Q: What does HSE06+D3(BJ) give for In2CS in #160?
A: The calculated smallest direct gap is 0.410 eV.

In experiments on unstrained PVO4 (Cmcm), the volume is 10.65 Å³/atom (diffraction).
Task: estimate the DFT-PBEsol result for PVO4 in Cmmm (+2.4% biaxial strain in the (001) plane).
Answer: volume 8.8 Å³/atom

Task: estimate the DFT-PBEsol result for altaite (PbTe).
Answer: birefringence (extraordinary less ordinary index) 0.000

Task: estimate the DFT-r2SCAN result for Ta3WC4 (tantalum tungsten carbide) in #47.
Answer: volume 11.0 Å³/atom

Task: estimate the PET-MAD-S 1.6 (machine-learned potential) result for Pb3HgS4 (lead mercury sulfide) in #166 (remark: without LO-TO splitting).
Answer: top optical phonon 239 cm-1

In the lab, Fe (Im-3m) shows a volume of 11.64 Å³/atom (10 K, diffraction).
Task: estimate the DFT-PBEsol result for bcc Fe.
Answer: volume 10.8 Å³/atom

Task: estimate the DFT (LDA) result for SnMoTe4 (tin molybdenum telluride) in #187.
Answer: volume 26.9 Å³/atom

Q: What does DFT-PBE give for SnSiO4 in P63?
A: The volume is 19.8 Å³/atom.